| crystal | symmetry | system | theory | remark | result | expt. |
|---|---|---|---|---|---|---|
| ScSb | P63/mmc | - | AM05 | - | polycrystalline shear modulus in the Voigt-Reuss-Hill approximation 11.18 GPa; Hill Young's modulus EH 31.29 GPa; Poisson's ratio (Hill) 0.399 | - |
| ordered Si₀.₅Sn₀.₅ | P6₃mc | - | GFN1-xTB (tight binding) | - | polycrystalline shear modulus in the Voigt-Reuss-Hill approximation 22.22 GPa; Hill Young's modulus EH 59.65 GPa; relative total energy (P3m1 phase taken as zero) 66.94 meV/atom; Poisson's ratio (Hill) 0.343; Vickers hardness (empirical model) 3.355 GPa; polycrystalline P-wave velocity 4.576 km/s | - |
| Ti₄CN₃ | P4/mmm | - | PET-OMAD-S (machine-learned potential) | - | polycrystalline shear modulus in the Voigt-Reuss-Hill approximation 174.7 GPa; Hill Young's modulus EH 431.2 GPa; single-crystal elastic constant C11 495.9 GPa; single-crystal elastic constant C12 202.8 GPa; single-crystal elastic constant C13 116.5 GPa; single-crystal elastic constant C33 571.5 GPa | - |
| TaMoN₂ | P6̄ | - | MACE-MPA-0 (machine-learned potential) | - | polycrystalline shear modulus in the Voigt-Reuss-Hill approximation 63.71 GPa; Hill Young's modulus EH 177.1 GPa; single-crystal elastic constant C11 348.3 GPa; single-crystal elastic constant C12 281.8 GPa; single-crystal elastic constant C13 182.7 GPa; single-crystal elastic constant C33 429.8 GPa | - |
| GaSb | - | - | PBE+D3(BJ) | - | polycrystalline shear modulus in the Voigt-Reuss-Hill approximation 30.57 GPa; Hill Young's modulus EH 76.55 GPa; single-crystal elastic constant C11 79.70 GPa; single-crystal elastic constant C12 37.31 GPa; single-crystal elastic constant C44 39.08 GPa; Poisson's ratio (Hill) 0.252 | shear modulus = 34.2 GPa (isotropic average of measured elastic constants), Young's modulus = 76 GPa (cubic, 298 K), C11 = 88.39 GPa (single crystal, 298 K), C12 = 40.3 GPa (at 298 K, from ultrasonic wave velocities), C44 = 44.8 GPa (302 K, ultrasonic pulse-echo), Poisson's ratio = 0.3 (sphalerite) |
| Mg4MnO5 | R-3m | - | MACE-MPA-0 (machine-learned potential) | - | polycrystalline shear modulus in the Voigt-Reuss-Hill approximation 92.06 GPa; Hill Young's modulus EH 228.4 GPa; single-crystal elastic constant C11 291.6 GPa; single-crystal elastic constant C12 90.71 GPa; single-crystal elastic constant C13 65.79 GPa; single-crystal elastic constant C33 294.4 GPa | - |
| Li₆CdCl₈ | Fm3̄m | - | DFT-r2SCAN | - | polycrystalline shear modulus in the Voigt-Reuss-Hill approximation 19.61 GPa; Hill Young's modulus EH 48.61 GPa; single-crystal elastic constant C11 52.75 GPa; single-crystal elastic constant C12 20.27 GPa; single-crystal elastic constant C44 22.25 GPa | - |
| ordered Sc₀.₅In₀.₅N | Pmm2 | - | MACE-MPA-0 (machine-learned potential) | - | polycrystalline shear modulus in the Voigt-Reuss-Hill approximation 105.1 GPa; Hill Young's modulus EH 261.1 GPa; Poisson's ratio (Hill) 0.242; polycrystalline P-wave velocity 6.957 km/s; vt (polycrystal) 4.056 km/s; Debye temperature from elastic wave velocities 581.8 K | - |
| L12 PdAu3 | Pm-3m | - | EAM (force field) | - | polycrystalline shear modulus in the Voigt-Reuss-Hill approximation 33.57 GPa; Hill Young's modulus EH 94.60 GPa; single-crystal elastic constant C11 198.1 GPa; single-crystal elastic constant C12 161.5 GPa; single-crystal elastic constant C44 50.34 GPa; Poisson's ratio (Hill) 0.409 | - |
| cubic Laves phase ZrMn₂ | - | - | SevenNet-0 (machine-learned potential) | - | polycrystalline shear modulus in the Voigt-Reuss-Hill approximation 16.73 GPa; Hill Young's modulus EH 48.63 GPa; single-crystal elastic constant C11 203.5 GPa; single-crystal elastic constant C12 157.8 GPa; single-crystal elastic constant C44 13.54 GPa; Poisson's ratio (Hill) 0.453 | - |
| β-InSe | - | - | PBE+D3(BJ) | - | polycrystalline shear modulus in the Voigt-Reuss-Hill approximation 14.32 GPa; Hill Young's modulus EH 36.56 GPa; single-crystal elastic constant C11 63.11 GPa; single-crystal elastic constant C12 21.19 GPa; single-crystal elastic constant C13 12.23 GPa | - |
| ordered InSb₀.₇₅P₀.₂₅ | P4̄3m | - | DFT-PBE | doubtful | polycrystalline shear modulus in the Voigt-Reuss-Hill approximation 15.17 GPa; Hill Young's modulus EH 40.51 GPa; single-crystal elastic constant C11 56.17 GPa; single-crystal elastic constant C12 33.20 GPa; single-crystal elastic constant C44 18.29 GPa; Poisson's ratio (Hill) 0.335 | - |
| Sr₂Si | Fm3̄m | cell parameters taken from Ca₂Si | DFT-r2SCAN | - | polycrystalline shear modulus in the Voigt-Reuss-Hill approximation 20.37 GPa; Hill Young's modulus EH 54.91 GPa; single-crystal elastic constant C11 96.17 GPa; single-crystal elastic constant C12 42.02 GPa; single-crystal elastic constant C44 16.82 GPa | - |
| AuCuSb | P4/nmm | - | PET-OMat-S (machine-learned potential) | - | polycrystalline shear modulus in the Voigt-Reuss-Hill approximation 19.58 GPa; Hill Young's modulus EH 54.78 GPa; single-crystal elastic constant C11 111.1 GPa; single-crystal elastic constant C12 61.07 GPa; single-crystal elastic constant C13 89.88 GPa; single-crystal elastic constant C33 150.7 GPa | - |
| SnGe2S3 | Cm | - | PET-OMAD-S (machine-learned potential) | doubtful: it relaxed to a cell whose proportions differ from the given one's by over 8% | polycrystalline shear modulus in the Voigt-Reuss-Hill approximation 24.43 GPa; Hill Young's modulus EH 62.01 GPa; Poisson's ratio (Hill) 0.269; polycrystalline P-wave velocity 4.022 km/s; vt (polycrystal) 2.261 km/s; Debye temperature from elastic wave velocities 272.1 K | - |
| spinel CdAl₂S₄ | - | - | DFT-PBEsol | - | polycrystalline shear modulus in the Voigt-Reuss-Hill approximation 34.74 GPa; Hill Young's modulus EH 91.96 GPa; single-crystal elastic constant C11 110.7 GPa; single-crystal elastic constant C12 74.92 GPa; single-crystal elastic constant C44 54.04 GPa | - |
| Sr₂InSbO₆ | P4/mmm | - | DFT-r2SCAN | - | polycrystalline shear modulus in the Voigt-Reuss-Hill approximation 76.91 GPa; Hill Young's modulus EH 196.6 GPa; single-crystal elastic constant C11 307.1 GPa; single-crystal elastic constant C12 85.07 GPa; single-crystal elastic constant C13 71.69 GPa | - |
| MgCdSn2P4 | I-4 | - | PET-OMat-S (machine-learned potential) | - | polycrystalline shear modulus in the Voigt-Reuss-Hill approximation 29.11 GPa; Hill Young's modulus EH 74.31 GPa; single-crystal elastic constant C11 81.36 GPa; single-crystal elastic constant C12 42.30 GPa; single-crystal elastic constant C13 43.35 GPa; single-crystal elastic constant C33 77.96 GPa | - |
| BAlAsSb | Pmm2 | - | DFT-PBEsol | - | polycrystalline shear modulus in the Voigt-Reuss-Hill approximation 47.29 GPa; Hill Young's modulus EH 118.6 GPa | - |
| Heusler LiAg₂Sn | - | - | PET-MAD-S 1.6 (machine-learned potential) | - | polycrystalline shear modulus in the Voigt-Reuss-Hill approximation 22.37 GPa; Hill Young's modulus EH 60.11 GPa; single-crystal elastic constant C11 73.35 GPa; single-crystal elastic constant C12 59.34 GPa; single-crystal elastic constant C44 46.12 GPa; Poisson's ratio (Hill) 0.344 | - |
| RuNiGe4 | R-3m | - | SevenNet-l3i5 (machine-learned potential) | - | polycrystalline shear modulus in the Voigt-Reuss-Hill approximation 7.47 GPa; Hill Young's modulus EH 22.00 GPa; single-crystal elastic constant C11 144.0 GPa; single-crystal elastic constant C12 130.2 GPa; single-crystal elastic constant C13 111.8 GPa; single-crystal elastic constant C33 172.1 GPa | - |
| NbP | I4₁md | - | MACE-MPA-0+D3(BJ) (machine-learned potential) | - | polycrystalline shear modulus in the Voigt-Reuss-Hill approximation 122.2 GPa; Hill Young's modulus EH 316.7 GPa; single-crystal elastic constant C11 443.2 GPa; single-crystal elastic constant C12 199.5 GPa; single-crystal elastic constant C13 178.4 GPa; single-crystal elastic constant C33 350.9 GPa | C11 = 350 GPa (tetragonal non-centrosymmetric, single crystal, 77 K, ultrasound pulse-echo), C33 = 270 GPa (tetragonal non-centrosymmetric, single crystal, 77 K, ultrasound pulse-echo) |
| CuAu-ordered Ga₀.₅Al₀.₅As | P4̄m2 | - | PET-OMAD-S (machine-learned potential) | - | polycrystalline shear modulus in the Voigt-Reuss-Hill approximation 36.66 GPa; Hill Young's modulus EH 92.63 GPa; Poisson's ratio (Hill) 0.264; Vickers hardness (empirical model) 5.535 GPa; polycrystalline P-wave velocity 5.048 km/s; vt (polycrystal) 2.860 km/s | - |
| SnGe₂SiO₈ | Pmmm | - | SevenNet-l3i5 (machine-learned potential) | - | polycrystalline shear modulus in the Voigt-Reuss-Hill approximation 118.4 GPa; Hill Young's modulus EH 299.3 GPa | - |
| α-HgI₂ | P4₂/nmc | - | DFT (LDA) | - | polycrystalline shear modulus in the Voigt-Reuss-Hill approximation 6.83 GPa; Hill Young's modulus EH 18.15 GPa; single-crystal elastic constant C11 35.43 GPa; single-crystal elastic constant C12 8.02 GPa; single-crystal elastic constant C13 14.32 GPa | shear modulus = 5.85 GPa (tetragonal, 293 K, Hill average from single-crystal constants, ultrasonic pulse) |
| ZrVTi₂Si₄ | Cmmm | - | PET-OMat-S (machine-learned potential) | - | polycrystalline shear modulus in the Voigt-Reuss-Hill approximation 32.86 GPa; Hill Young's modulus EH 90.82 GPa | - |
| In2GaBSb4 | R3m | - | PET-OMat-S (machine-learned potential) | - | polycrystalline shear modulus in the Voigt-Reuss-Hill approximation 20.47 GPa; Hill Young's modulus EH 53.32 GPa; single-crystal elastic constant C11 68.42 GPa; single-crystal elastic constant C12 32.39 GPa; single-crystal elastic constant C13 27.05 GPa; single-crystal elastic constant C33 98.12 GPa | - |
| Ge₇Si₅ | Cm | - | Tersoff (force field) | - | polycrystalline shear modulus in the Voigt-Reuss-Hill approximation 56.37 GPa; Hill Young's modulus EH 138.3 GPa; Poisson's ratio (Hill) 0.227; Vickers hardness (empirical model) 8.511 GPa; polycrystalline P-wave velocity 6.181 km/s; vt (polycrystal) 3.673 km/s | - |
| MgNi₂O₃ | P3̄m1 | - | rigid-ion Morse (force field) | - | polycrystalline shear modulus in the Voigt-Reuss-Hill approximation 110.6 GPa; Hill Young's modulus EH 276.6 GPa; single-crystal elastic constant C11 333.3 GPa; single-crystal elastic constant C12 111.1 GPa; single-crystal elastic constant C13 109.2 GPa; single-crystal elastic constant C33 334.9 GPa | - |
| ordered MgSe₀.₅Te₀.₅ | R3m | - | DFT-PBEsol | - | polycrystalline shear modulus in the Voigt-Reuss-Hill approximation 13.14 GPa; Hill Young's modulus EH 35.59 GPa; single-crystal elastic constant C11 62.33 GPa; single-crystal elastic constant C12 31.36 GPa; single-crystal elastic constant C13 27.99 GPa | - |
| β-K2SO4-type Ba₂SiO₄ | - | - | DFT-PBEsol | - | polycrystalline shear modulus in the Voigt-Reuss-Hill approximation 33.66 GPa; Hill Young's modulus EH 88.34 GPa; Poisson's ratio (Hill) 0.312; polycrystalline P-wave velocity 4.705 km/s; vt (polycrystal) 2.458 km/s | - |
| YAu₄Al₈ | I4/mmm | - | PET-OMat-S (machine-learned potential) | - | polycrystalline shear modulus in the Voigt-Reuss-Hill approximation 25.62 GPa; Hill Young's modulus EH 70.64 GPa; single-crystal elastic constant C11 179.7 GPa; single-crystal elastic constant C12 75.70 GPa; single-crystal elastic constant C13 64.36 GPa; single-crystal elastic constant C33 123.6 GPa | - |